Simulation summary

δ-gallium selenide, freestanding sheet, 4 layers by HSE06+D3(BJ) => calculated bandgap energy 1.95 eV [experimental value: GaSe (P63mc): band gap = 2.3 eV (film, 3 layers, 77 K, scanning tunnelling spectroscopy)]
tetragonal lithium fluoride (LiF) (space group I4/mmm, no. 139), neutral H interstitial (H(i)), under +0.5% of biaxial strain in the (001) plane, 32-atom cell by DFT (r2SCAN) => cell spin magnetic moment 1 Bohr magnetons, highest spin moment of any atom 0.260 Bohr magnetons